DFT results

TlBi in #216, (110) surface, 9.7 Å film; rVV10 (remark: doubtful: it includes the strain energy of another functional's geometry); surface energy γ: 0.30 J m⁻²
ZrTiSi4 in #11, (010) surface, 7.3 Å film; optB88-vdW; near-Fermi-level density of states (DOS, window half-width ≈ 0.2 eV): 0.448 states/eV per atom
InGaSe2 in #160, nanosheet, 2 layers; r²SCAN+D3(BJ) (remark: doubtful); VBM depth below vacuum: 6.06 eV
PbSi3C3Sn in #160, nanosheet, 1 layer; rev-vdW-DF2; average nearest-neighbour interatomic distance: 2.059 Å; thickness between the outermost atoms: 10.66 Å; a: 3.140 Å
Ca4Cl5F3 in #215; DFT (LDA); highest zone-center phonon frequency of the computed cell: 309.9 1/cm
TaNb3P4 in #5; PET-OMAD-S (machine-learned potential); E_form: -1.08 eV per atom
WMoTe4 in #8; rVV10; frequency of the lowest Γ-point optical mode (negative values denote imaginary frequencies): 68.35 1/cm
TiCoPtAl in #47; PET-OMat-S (machine-learned potential) (remark: doubtful: it relaxed to a cell whose proportions differ from the given one's by over 8%); modulus of rigidity (Hill average): 66.61 GPa; VRH Young's modulus: 177.0 GPa; ν_VRH: 0.329
GaS in R-3m, sheet, 4 layers; PBEsol+D3(BJ); calculated E_gap: 1.55 eV [expt.: GaS (3-layer polytype, R-3m): band gap = 2.55 eV (film, room-temperature photoluminescence)]
IrPd in #166, (11-20) surface, 9.5 Å film; DFT (LDA); near-Fermi-level density of states (DOS, window half-width ≈ 0.2 eV): 1.621 states/eV per atom
TiS in #194, (10-10) surface, 11.1 Å film; DFT-PBE; near-Fermi-level density of states (DOS, window half-width ≈ 0.2 eV): 0.811 states/eV per atom
Pt2SSe3, nanosheet; DFT-r2SCAN; a: 3.659 Å; b: 6.339 Å; average nearest-neighbour interatomic distance: 2.455 Å; thickness between the outermost atoms: 2.710 Å; average distance d_avg from Pt to the 6 nearest atoms: 2.482 Å
HfTiO4 in #7, (010) surface, 15.0 Å film; DFT-PBE; surface energy γ: 1.29 J m⁻²
InGaAl3As5 in #160, (11-20) surface, 6.2 Å film; DFT (LDA); VBM depth below vacuum: 5.42 eV
HfZrAuGa3 in #160; DFT-PBE; near-Fermi-level density of states (DOS, window half-width ≈ 0.4 eV): 0.585 states/eV per atom
MoCoNiSi3 in #160, Fe at the Co position, 25% Fe; revPBE (remark: doubtful: the average over energy may be far from the value at the Fermi level itself, and can even change the other way); near-Fermi-level density of states (DOS, window half-width ≈ 0.4 eV): 0.505 states/eV per atom
Ge2Si in #139, nanosheet, 4 layers; LDA (VWN) (remark: doubtful: the k-mesh, or the interpolation on it, may be too coarse); near-Fermi-level density of states (DOS, window half-width ≈ 0.2 eV): 0.420 states/eV per atom
rutile GeO2 in P42/mnm, (110) surface, 15.7 Å film; HSE06@PBE; calculated smallest direct gap: 3.184 eV [expt.: bulk GeO2 (rutile, P42/mnm): band gap = 4.68 eV (10 K, optical absorption)]
BeGeAs2 in #156, (11-20) surface, 7.6 Å film; PET-MAD-S 1.6 (machine-learned potential); surface energy γ: 0.74 J m⁻²
SnCdSeTe in R3m; DFT-PBE; E_form: -0.36 eV per atom
PbMg5Te2Se4 in #8; DFT-PBEsol; volume per atom: 29.6 Å3/atom
MoRu3 in #194, (0001) surface, 6.4 Å film; DFT-PBE; surface energy γ: 2.51 J m⁻²
SnSiGe2 in #160, neutral vacant Sn site (site 1 of 2), 32-atom cell; DFT (LDA); mean outward displacement of first-shell atoms from the defect site: -0.542 Å; largest host-atom relaxation distance: 0.661 Å
Ta2O5 in #59, (010) surface, 13.1 Å film; DFT-PBEsol (remark: doubtful: it includes the strain energy of another functional's geometry); surface energy γ: 0.86 J m⁻²